Computed values

- C6H12N4O8Ge (space group P-1): rVV10 lowest zone-center optical phonon frequency (negative if imaginary) 29.11 cm⁻¹
- BiSnPS6 (space group R3): r²SCAN cell length a 6.277 Å, c-axis lattice parameter 17.85 Å, mass per unit volume 4.508 g/cm3, nearest-neighbor distance averaged over all atoms 2.358 Å
- MoNi4 intermetallic (space group R-3m): GGA-PBEsol (remark: without LO-TO splitting) ω_max(Γ) 290 cm⁻¹
- TiTaFeNi intermetallic (space group F-43m): MACE-MPA-0 (machine-learned potential) aggregate compressional wave velocity VP 4.724 km s⁻¹, polycrystalline transverse sound velocity 1.992 km s⁻¹, elastic Debye temperature θD 278.7 K
- TlHBr2 (space group I4/mcm): WC bulk modulus K 20 GPa
- Ti2PSn (space group P63/mmc): vdW-DF2 elastic tensor component C33 136.0 GPa, elastic tensor component C44 71.82 GPa, νH 0.309, aggregate compressional wave velocity VP 5.116 km s⁻¹, polycrystalline transverse sound velocity 2.687 km s⁻¹, elastic Debye temperature θD 332.0 K
- Ta4ZnGaC2 (space group P-6m2): LDA (remark: doubtful: it includes the strain energy of another functional's geometry) formation energy per atom -0.50 eV/atom
- Hf2CSe (space group P63/mmc), +2.4% biaxial strain in the (0001) plane: PET-MAD-S 1.6 (machine-learned potential) cell volume per atom 16.4 Å³/atom
- tantalum ditelluride (TaTe2) (space group R3m), pressurized to 6 GPa: HSE06+D3(BJ) calculated E_gap 0.00 eV [experimental value: TaTe2 (C2/m) at ambient pressure: band gap 0 eV (metallic, no gap)]
- BaBiSe2F (space group P4/nmm), [110] axis strained uniaxially by +0.5%: GLLB-SC hole effective mass mh* harmonically averaged over directions 0.316 m0
- Ti2W7 (space group P-3m1): GGA-PBEsol density of states N(E) averaged over approximately EF ± 0.2 eV 0.726 states/eV per atom
- Co3Sn4 (space group R-3m): r²SCAN polycrystalline transverse sound velocity 1.949 km s⁻¹, elastic Debye temperature θD 254.3 K
- InGaAl8As4Sb6 (space group Pm): OFR2 photon energy at which the absorption coefficient reaches 10 μm⁻¹ 2.084 eV, reflectance R at λ = 589 nm 38.10 %, index of refraction at 589 nm 4.164, optical extinction coefficient at a wavelength of 589 nm 0.492, index of refraction at 193 nm 0.897, optical extinction coefficient at a wavelength of 193 nm 2.289
- In2Au4SbBi (space group Cmme): PET-MAD-S 1.6 (machine-learned potential) polycrystalline transverse sound velocity 0.948 km s⁻¹, elastic Debye temperature θD 112.1 K
- C6H10Br2HgN2S4 (space group P-1), pressurized to 1.5 GPa: HSE06+D3 cell volume per atom 13.0 Å³/atom [experimental value: C6H10Br2HgN2S4 (P-1) at ambient pressure: volume 14.02 Å³/atom (293 K, diffraction)]
- Pb3Fe2O4Cl2 (space group I4/mmm): HSE06 maximum local spin moment 3.793 μB
- BeZnTe2 (beryllium zinc telluride) (space group Cm): GGA-PBEsol cell volume per atom 24.9 Å³/atom
- W2MoSe3STe2 (space group P1), ordered P1 structure with 38% unlike-atom pairs: LDA (remark: doubtful: it includes the strain energy of another functional's geometry) formation energy per atom -0.48 eV/atom
- AgAuSn intermetallic (space group F-43m): GGA-PBEsol (remark: without LO-TO splitting) ω_max(Γ) 141 cm⁻¹
- Li2HgSiS3Se (space group Cc): OFR2 (remark: doubtful: it includes the strain energy of another functional's geometry) energy difference ΔE with respect to the Cm arrangement having 67% dissimilar-atom pairs 9.113 meV atom⁻¹
- Fe5PtNi2 intermetallic (space group I4/mmm): AM05 density of states N(E) averaged over approximately EF ± 0.2 eV 0.935 states/eV per atom, near-EF spin polarization -57.90 %, maximum local spin moment 2.589 μB
- Sr3Al2Ge2 (strontium aluminum germanide) (space group Immm), under biaxial strain of -0.75% in the (100) plane: GGA-PBEsol cell volume per atom 27.2 Å³/atom
- K6OSe2 (space group P-3m1): MACE-MPA-0 (machine-learned potential) bulk modulus K 19 GPa
- MgZnO2 (magnesium zinc oxide) (space group P3m1), [11-20] axis strained uniaxially by -3%: rigid-ion Morse (force field) cell volume per atom 11.8 Å³/atom
- KGaGeO4 (space group I-4): PBEsol+D3(BJ) cell volume per atom 15.2 Å³/atom
- pyrite-type SiN2: HSE06 conduction-band effective mass 0.60 m0
- C18H16N2O4 (space group P-1), under biaxial strain of -3% in the (100) plane: r2SCAN+D3(BJ) energy relative to the unstrained structure 0.928 meV atom⁻¹, half-trace of the in-plane stress tensor (compression negative) -0.594 GPa
- Ca2BiInS5 (calcium bismuth indium sulfide) (space group Cmc2_1), pressurized to 2 GPa: HSE06 cell length a 3.928 Å, b-axis lattice constant 17.18 Å, c-axis lattice parameter 12.10 Å, mass per unit volume 4.589 g/cm3, nearest-neighbor distance averaged over all atoms 2.613 Å, smallest first-neighbour distance of sulfur 2.382 Å
- Al4N2AsSb (space group P3m1): WC density of states N(E) averaged over approximately EF ± 0.2 eV 0.274 states/eV per atom
- C4Br4S3 (space group P-1), under biaxial strain of -1.5% in the (010) plane: r2SCAN+D3(BJ) calculated minimum direct energy gap 1.562 eV
- La2Pt4Al3Si (lanthanum platinum aluminum silicide) (space group P-4m2): PET-OMat-S (machine-learned potential) cell volume per atom 19.4 Å³/atom
- In3Ga5As8 (space group R3m), R3m order with 25% unlike pairs: PET-OMAD-S (machine-learned potential) formation energy per atom -0.24 eV/atom